monoclinic Si₃CGe₂ (Cm, monoclinic), biaxially strained by +2% in the (010) plane; DFT (r2SCAN); calculated VBM–CBM gap 0.00 eV
rhombohedral ordered Sc₀.₆In₀.₄N (R-3m, rhombohedral); WC; calculated VBM–CBM gap 1.14 eV
tetragonal ordered Sn₀.₅Si₀.₅C (P-4m2, tetragonal), -0.8% axial strain in the [100] direction; hybrid DFT (HSE06); calculated VBM–CBM gap 1.90 eV
monoclinic Pb₂ScTaS₆ (C2/m, monoclinic); hybrid DFT (HSE06); calculated VBM–CBM gap 1.25 eV
orthorhombic SiSe2 (Ibam), -1.5% biaxial strain in the (100) plane; HSE06@PBE; calculated VBM–CBM gap 2.56 eV [experimental value: unstrained SiSe2 (phase not stated): band gap = 2.4 eV]
3C-SiC (F-43m, cubic), biaxially strained by +2% in the (001) plane; HSE06@PBE; calculated VBM–CBM gap 1.92 eV [experimental value: unstrained SiC (cubic, F-43m): band gap = 2.39 eV (300 K)]
tetragonal YBi₂Pb (P4/mmm, tetragonal); BLYP (remark: doubtful: it relaxed to a cell whose proportions differ from the given one's by over 8%); calculated VBM–CBM gap 0.00 eV
beta-Si₃N₄, relaxed from P63/m; PBE+D3; calculated VBM–CBM gap 4.32 eV [experimental value: Si3N4 (γ, spinel, Fd-3m): band gap = 5.05 eV (direct)]
trigonal Cd₂ZnSe₃ (P3m1, trigonal); HSE06@PBE; calculated VBM–CBM gap 1.52 eV [experimental value: Cd2ZnSe3 (alloy, P63mc): band gap = 1.99 eV (295 K, photoluminescence)]
tetragonal Hg₆S₅Se (P-4m2, tetragonal); DFT (PBEsol); calculated VBM–CBM gap 0.00 eV
orthorhombic NbW₃Se₈ (Pmm2, orthorhombic), uniaxial strain ∥ [100]: -3%, transverse dimensions constant; PBE+D3(BJ); calculated VBM–CBM gap 0.00 eV
monoclinic ScTaO₄ (P2₁/c, monoclinic), biaxially strained by -3.6% in the (001) plane; optB88-vdW; calculated VBM–CBM gap 3.91 eV
rutile GeO₂ (P4₂/mnm, tetragonal), under +3% shear between [110] and [001]; LDA (VWN); calculated VBM–CBM gap 1.10 eV [experimental value: unstrained GeO2 (rutile, P42/mnm): optical gap = 5.35 eV (direct-allowed transition)]
In (R-3m); WC; calculated VBM–CBM gap 0.00 eV [experimental value: In (I4/mmm): band gap = 0 eV (a metal, no gap)]
defect chalcopyrite ZnIn₂Se₄; DFT (r2SCAN); calculated VBM–CBM gap 1.47 eV [experimental value: band gap = 1.82 eV]
Mg4CuGaO6 (P2/m), at 8 GPa; hybrid DFT (HSE06); calculated VBM–CBM gap 2.25 eV
tetragonal Ti₂CTe₂ (I4/mmm, tetragonal), using the Hf₂CTe₂ cell parameters; DFT (PBE); calculated VBM–CBM gap 0.00 eV
rhombohedral ordered Ge₀.₇Si₀.₃ (R3m, rhombohedral), -2% axial strain in the [11-20] direction; DFT (PBEsol) (remark: doubtful: the gap is so narrow that the bands may be crossed or inverted); calculated VBM–CBM gap 0.14 eV
orthorhombic ordered Ba₀.₅Sr₀.₅ZrO₃ (Amm2, orthorhombic); HSE06@PBE; calculated VBM–CBM gap 5.22 eV
In3GaAl2N6 (P3m1), -3% uniaxial strain along [0001]; DFT (PBEsol); calculated VBM–CBM gap 0.38 eV
trigonal GeSi₅ (P3m1, trigonal); GW (G0W0@PBE); calculated VBM–CBM gap 1.03 eV
orthorhombic ZrSnHf₂Si₄O₁₆ (Immm, orthorhombic); HSE06@PBE; calculated VBM–CBM gap 4.03 eV
PbHgTe2 (R3m), +3.6% biaxial strain in the (0001) plane, other dimensions held; DFT-LDA; calculated VBM–CBM gap 0.41 eV
TiGe2O6 (C222); PBE0; calculated VBM–CBM gap 6.47 eV
Zn3S2Se (Imm2); HSEsol; calculated VBM–CBM gap 2.86 eV
monoclinic SnGe₁₀Si (Pm, monoclinic); DFT (r2SCAN) (remark: doubtful: the gap is so narrow that the bands may be crossed or inverted); calculated VBM–CBM gap 0.06 eV
trigonal ordered Hg₀.₂₅Zn₀.₇₅S₀.₈₇₅Se₀.₁₂₅ (P3m1, trigonal); DFT (PBE); calculated VBM–CBM gap 0.79 eV
tetragonal Pb₂TiSnO₆ (P4/mmm, tetragonal), under 9 GPa pressure; DFT (PBE); calculated VBM–CBM gap 1.84 eV
cubic ordered Al₀.₇₅In₀.₂₅N (P-43m, cubic); rev-vdW-DF2; calculated VBM–CBM gap 2.40 eV
MgZn2S2Se (P3m1), +1.5% biaxial strain in the (0001) plane; HSE06@PBE; calculated VBM–CBM gap 2.56 eV
monoclinic GeBiSbTe₄ (C2/m, monoclinic), biaxially strained by +0.5% in the (010) plane; DFT (r2SCAN); calculated VBM–CBM gap 0.00 eV [experimental value: unstrained GeBiSbTe4 (trigonal, R-3m): band gap = 0.2 eV]
tetragonal ordered Mg₀.₅Hg₀.₅Cl₂ (P-4m2, tetragonal), under 2 GPa pressure; PBE+D3(BJ); calculated VBM–CBM gap 2.02 eV